Ge2N2O (Imm2, #44) by HSE06@PBE => computed band gap 3.8 eV
Na2TaNbAs4 (C2/m) by DFT-PBE => mean distance from the As site to its 3 nearest neighbours 2.642 Å
S3W (P6/mmm, #191), under 2 GPa by GFN1-xTB (tight binding) => volume 27 Å³/atom
HfN4Sr2Zr (C2/m, #12) by HSE06@PBE => computed band gap 1.3 eV
PtS4Zr (P2/m, #10) by PET-MAD-S 1.6+D3(BJ) (machine-learned potential) => energy of formation -1.1 eV/atom
Ga2Se3 (P6_122, #178) by DFT-PBEsol => volume 25 Å³/atom; vs measured: Ga2Se3 (Cc): volume = 24.56 Å³/atom (diffraction)
GeN2OSi (P2_1, #4), ε_biax = -1% in the (100) plane by DFT-PBEsol => lattice constant a 5.391 Å, lattice constant b 4.938 Å, lattice constant c 5.336 Å, density 3.779 g/cm³, mean distance to the nearest neighbour 1.696 Å, shortest distance from N to its first shell of neighbours 1.723 Å
Cd3Se2Te2Zn (Cmm2, #35), ε_[010] = -0.75%, uniaxial by DFT (LDA) => hole mass (harmonic mean over directions) 0.133 m_e, energy relative to the unstrained cell 0.300 meV/atom, uniaxial stress, positive in tension -0.394 GPa
pyrite-type OsSe2, ε_biax = -2.4% in the (001) plane by MACE-MPA-0 (machine-learned potential) => energy relative to the unstrained cell 29.87 meV/atom, mean in-plane stress, positive in tension -11.61 GPa
rutile GeO2 (P42/mnm), started as Pnnm by DFT-PBEsol => density 6.143 g/cm³, mean distance to the nearest neighbour 1.885 Å, lattice constant a 4.426 Å, lattice constant c 2.887 Å, shortest distance from Ge to another atom 1.885 Å; vs measured: density = 6.24 g/cm³ (tetragonal), a = 4.396 Å (298 K, X-ray powder diffraction)
InN5Sc2Y2 (R-3m, #166) by DFT-PBEsol => mean electron mass 0.31 m_e
CuF5Li4 (R-3m, #166) by DFT-PBE => density 3.454 g/cm³, mean distance to the nearest neighbour 2.050 Å, lattice constant a 2.867 Å, lattice constant c 37.75 Å, mean distance from the Cu site to its 6 nearest neighbours 2.325 Å
O6RuSr2Zr (I4/m, #87), ε_biax = -1% in the (001) plane by DFT-PBEsol => density of states within about 0.2 eV of the Fermi level 0.258 states/eV per atom, spin polarisation near the Fermi level -94.20 %, largest spin moment on one atom 1.052 μB, energy relative to the unstrained cell 2.876 meV/atom, mean in-plane stress, positive in tension -3.370 GPa
B2N3Sb (C2/m, #12) by rev-vdW-DF2 => mean distance from the Sb site to its 3 nearest neighbours 2.042 Å
D023 Al3Hf, under 2.5 GPa by DFT (r2SCAN) => change in volume -2.053 %
In3N6Sc2Y (Cm, #8), ε_biax = +1.2% in the (001) plane by DFT-PBE => mean electron mass 0.19 m_e
Hf2O8TiW (C2/m, #12) by DFT-PBEsol (remark: doubtful) => density of states within about 0.4 eV of the Fermi level 0.525 states/eV per atom
Pb4SSe3 (P4/mmm, #123), ε_[001] = -1.5%, uniaxial by DFT (r2SCAN) (remark: without LO-TO splitting) => top optical phonon 189 cm-1
Ba2NbO6Y (Fm-3m, #225), ε_biax = +1.5% in the (110) plane by DFT-PBEsol => energy relative to the unstrained cell 5.719 meV/atom, mean in-plane stress, positive in tension 3.978 GPa
NbN (Fm-3m) by DFT (r2SCAN) (remark: doubtful) => mean Fermi velocity 8.104 10⁵ m/s
Ga4InN6Y (Cm, #8), ε_biax = +1.2% in the (010) plane by PET-MAD-S 1.6+D3(BJ) (machine-learned potential) => energy relative to the unstrained cell 3.278 meV/atom, mean in-plane stress, positive in tension 3.408 GPa
CuAu-ordered InGaP2 (P-4m2), +1.5% uniaxial strain along [110], other dimensions held by PET-OMat-S (machine-learned potential) => lowest optical phonon at the zone centre (negative if imaginary) 76.94 cm⁻¹
Se3TeZn4 (Cm, #8) by DFT-PBEsol => mean distance from the Zn site to its 4 nearest neighbours 2.488 Å
Ge5Pb4Sn (I-4, #82) by DFT-PBEsol => volume 31 Å³/atom